First-principles data

Calculations on C15 uranium dialuminide (uniaxial [001] strain of +2.4%, laterally clamped) with DFT-PBEsol yield a mean NN distance of 2.849 angstrom, a shortest Al nearest-neighbour distance of 2.692 angstrom and a largest Al–ligand distance in the first coordination shell of 2.724 angstrom.
Calculations on ZnK₂Cl₂Br₂ (#139) (with the lattice vectors of K₂CdCl₂Br₂) with SCAN (remark: doubtful) yield a harmonic mean of the directional hole effective masses of 2.036 m₀.
With vdW-DF, we obtain for G-phase Al₁₂Mn (under biaxial strain of +1.5% in the (001) plane, other dimensions fixed) a DOS within ~0.4 eV of E_F of 0.307 states/eV per atom.
In experiments on PbWO4 (I41/a), the formation enthalpy is -1121 kJ/mol (298 K, Kubaschewski's thermochemical tables). With DFT-HSE06, we obtain for scheelite-type lead(II) tungstate (#88) (remark: doubtful: it includes the strain energy of another functional's geometry) an enthalpy of formation of -1.88 eV per atom.
With AM05, we obtain for CoSn4 (P4/nbm) (+1% biaxial strain in the (001) plane) (remark: doubtful) a DOS within ~0.2 eV of E_F of 0.431 states/eV per atom and a strain energy of 2.565 meV per atom.
Calculations on FePdSrAs₂ (#22) (ε_[001] = +0.8%, uniaxial) with DFT-PBEsol yield a largest Sr–ligand distance in the first coordination shell of 3.496 angstrom and an avg. transverse strain ε_T of -0.259 %.
Calculations on GaInSrO₄ (#74) with SevenNet-l3i5 (machine-learned potential) yield an enthalpy of formation of -1.97 eV per atom.
With DFT-PBEsol, we obtain for Mn4FeNi3 (Pmmm) (+2% uniaxial strain along [010], other dimensions held) a calculated E_gap of 0.00 eV.
Calculations on WPt2Ni2 (C2/m) with OFR2 yield a DOS within ~0.2 eV of E_F of 0.790 states/eV per atom.
As measured, unstrained Au2U (P-3m1) has a volume of 20.30 Å³/atom (diffraction). Calculations on Au₂U (#65) (biaxial ε_∥ = +3%, (001) plane) with DFT-PBEsol yield an atomic volume of 20.2 Å³ per atom.
With DFT-PBEsol, we obtain for Ga₂AuRh₄Fe (#123) (biaxial ε_∥ = +1.5%, (001) plane) a relative change in the (001) interplanar spacing of -2.722 %.
With MS-B86bl, we obtain for Mn₃NbTi₂ (#123) (remark: doubtful: it includes the strain energy of another functional's geometry) an enthalpy of formation of -0.21 eV per atom.
Measurements on Na3SbO4 (phase not stated) find a formation enthalpy of -346.4 kcal/mol, or -1.878 eV/atom. Calculations on Na3SbO4 (I-43m) with SevenNet-l3i5+D3(BJ) (machine-learned potential) yield an enthalpy of formation of -1.58 eV per atom.
With HSEsol, we obtain for MnZr₂S₄ (#227) (FM) a largest single-site spin moment (m_max) of 4.254 μB.
With DFT-r2SCAN, we obtain for NiAs-type IrSn (P63/mmc) (+0.75% biaxial strain in the (11-20) plane) a DOS within ~0.2 eV of E_F of 0.372 states/eV per atom, a mean Fermi velocity ⟨v_F⟩ of 8.215 10⁵ m/s, a strain energy of 1.620 meV per atom and a mean in-plane stress (negative in compression) of 1.714 GPa.
Calculations on PNS₂Cl₆ (#71) with HSE06+D3 yield an electron effective mass m* of 1.93 m₀.